Computed values

* CoNi4Si10 (Immm): PET-OMat-S (machine-learned potential) lowest optical phonon at the zone centre (negative if imaginary) 87.21 cm⁻¹
* hexagonal CdSe: revPBE+D3(BJ) elastic constant C33 78.68 GPa, elastic constant C44 9.07 GPa, Poisson's ratio (Hill average) 0.410, longitudinal speed of sound in a polycrystal 3.442 km/s, transverse speed of sound in a polycrystal 1.347 km/s, elastic Debye temperature 148.7 K; vs experiment: C33 = 84.5 GPa (wurtzite), C44 = 13.17 GPa (hexagonal, single crystal, constant electric field), Poisson's ratio = 0.37, longitudinal speed of sound = 3.57 km/s (single crystal, low temperature, resonant Brillouin scattering), transverse speed of sound = 1.622 km/s (polycrystal, 295 K, ultrasonic pulse-echo), Debye temperature = 180 K